Computed values

Crystal	Space group	Case	measured	Method	Remark	Volume [Å³ per atom]
Co2Ir2Rh	P4/n	(2,2) superlattice	-	DFT (PBEsol)	-	12.6
GeNi2SiTi	I4mm	(1,1) superlattice	-	MACE-MPA-0 (machine-learned potential)	-	13.6
chalcopyrite zinc silicon phosphide	-	-	-	HSE06 hybrid DFT	-	19.0
MoPt2	I4/mmm	-	MoPt2 (Immm): volume = 15.06 Å³/atom (diffraction)	SevenNet-l3i5 (machine-learned potential)	doubtful: it relaxed to a cell whose proportions differ from the given one's by over 8%	15.6
IrCoSi	P4/nmm	-	-	PET-OMat-S (machine-learned potential)	-	12.6
perovskite KZnF3	Pm-3m	-	volume = 13.29 Å³/atom (diffraction)	DFT (PBEsol)	-	13.3
Hf2InC	R-3m	-	-	HSE06 hybrid DFT	-	17.6
FeNiZn4Ag2	P4/mmm	-	-	PET-OMat-S (machine-learned potential)	-	14.2
CuHg2BSe2S2	C2	1 + 1 superlattice	-	mBEEF	-	21.1
Pd3Ta	Pmmn	-	Pd3Ta (I4/mmm): volume = 15.01 Å³/atom (diffraction)	DFT (PBEsol)	-	15.0
InSn	P4/mmm	1 + 1 superlattice	-	DFT (PBEsol)	-	25.9
Cr2Ta	Fd-3m	-	Cr2Ta (P63/mmc): volume = 14.11 Å³/atom (diffraction)	r2SCAN meta-GGA	-	13.6
PtTi2	I4/mmm	-	-	EAM (force field)	-	16.9
Rh3Sn	Pm-3m	-	-	r2SCAN meta-GGA	-	15.2
CsHoS2	R-3m	-	-	r2SCAN meta-GGA	not the ground state; doubtful: the cell isn't fully relaxed	28.9
SrO4	P2/m	-	-	SevenNet-0 (machine-learned potential)	doubtful: it relaxed to a cell whose proportions differ from the given one's by over 8%	16.7
AlNaTe2	P-3m1	-	-	MACE-MPA-0 (machine-learned potential)	-	27.2
PtAuNiGa	P4/mmm	2 + 2 superlattice	-	DFT (PBEsol)	-	14.1
AlCoFeGaIr2Mn2	P-4m2	(2,2) superlattice	-	PET-OMat-S (machine-learned potential)	-	12.8
Co2NbTa2Ti2W	P-4m2	(1,1) superlattice	-	r²SCAN+rVV10	-	15.0
ordered YSi0.5Ge0.5	Amm2	(3,3) superlattice	-	PET-OMAD-S (machine-learned potential)	-	21.5
Au2ScTi	Pmm2	(1,1) superlattice	-	AM05	-	17.5
delta-AuSn	P63/mmc	-	volume = 22.35 Å³/atom (diffraction)	HSE06 hybrid DFT	-	23.0
ClH2I3LuY	P3m1	(2,2) superlattice	-	rVV10	-	24.5